DFT results

| crystal | symmetry | functional | remark | highest zone-center phonon [cm⁻¹] | lab value |
|---|---|---|---|---|---|
| Ca5Bi3F | I4/mcm | r2SCAN+rVV10 | without LO-TO splitting | 295 | - |
| β-GaAlO3 | - | r2SCAN | without LO-TO splitting | 801 | - |
| yttrium manganese fluoride Y2MnF8 | C2/m, no. 12 | r2SCAN+U | without LO-TO splitting | 483 | - |
| titanium copper oxide Ti4Cu2O | Fd-3m, no. 227 | r2SCAN | without LO-TO splitting | 460 | - |
| AlPS4 | I222 | r2SCAN+rVV10 | without LO-TO splitting | 590 | - |
| barium silver thorium selenide Ba2Ag2ThSe5 | C2/m, no. 12 | r2SCAN+rVV10 | without LO-TO splitting | 202 | - |
| C2H6MnO6P2 | P-1, no. 2 | r2SCAN+rVV10 | without LO-TO splitting | 3099 | - |
| yttrium magnesium indium sulfide YMgInS4 | Imma, no. 74 | r2SCAN | without LO-TO splitting | 359 | - |
| CaCuSF | P4/nmm, no. 129 | r2SCAN | without LO-TO splitting | 362 | - |
| epsilon-InSe | P-6m2 | r2SCAN+rVV10 | without LO-TO splitting | 228 | highest zone-centre phonon 226 cm⁻¹ (Raman scattering) |
| NiIrTeO6 | P-31c, no. 163 | r2SCAN+U | without LO-TO splitting | 684 | - |
| neodymium hydroxychloride (Nd(OH)2Cl) | P21/m, no. 11 | r2SCAN | without LO-TO splitting | 3765 | - |
| BiInWO6 | P-31c | r2SCAN | has imaginary modes; without LO-TO splitting | 777 | - |
| perovskite-type YRh3B | - | r2SCAN | without LO-TO splitting | 510 | - |
| AuCrGeSe3 | Cmcm, no. 63 | r2SCAN | without LO-TO splitting | 271 | - |
| CaSbF5 | P21/c, no. 14 | r2SCAN | without LO-TO splitting | 535 | - |
| kaolinite Al2Si2O5(OH)4 | - | r2SCAN+rVV10 | without LO-TO splitting | 3814 | highest zone-centre phonon 3684 cm⁻¹ (powder, Raman) |
| CuPS3 | C2/m | r2SCAN | without LO-TO splitting | 571 | - |
| potassium strontium beryllium fluoride K2SrBe2F8 | R-3m, no. 166 | r2SCAN | has imaginary modes; without LO-TO splitting | 856 | - |
| Ba2Zn(BO3)2 | C2/m, no. 12 | r2SCAN | without LO-TO splitting | 1220 | - |
| Sr2FeOsO6 | Fm-3m | r2SCAN+U | has imaginary modes; without LO-TO splitting | 815 | - |
| La2TiO5 | Pnma | r2SCAN | without LO-TO splitting | 827 | - |
| lead manganese tungstate (Pb2MnWO6) | Fm-3m, no. 225 | r2SCAN+U | has imaginary modes; without LO-TO splitting | 844 | - |
| WSeS | P-3m1 | r2SCAN+rVV10 | without LO-TO splitting | 425 | WSeS (P3m1): highest zone-centre phonon 422 cm⁻¹ (film, 1 layer, 10 K, Raman) |